DFT results

MACE-MPA-0 (machine-learned potential) run on SrCaZr2O6 in Cmmm finished: mean atomic volume = 14.1 Å³/atom
PET-OMAD-S (machine-learned potential) run on MgCd2ZnTe4 in Pm finished: mean atomic volume = 32.4 Å³/atom
DFT (PBE) run on SrCa2Zr2Nb2O12 in R-3m finished: mean atomic volume = 14.2 Å³/atom
PET-OMAD-S (machine-learned potential) run on BaSe3 in P-421m finished: mean atomic volume = 27.1 Å³/atom [experimental value: volume = 28.15 Å³/atom (diffraction)]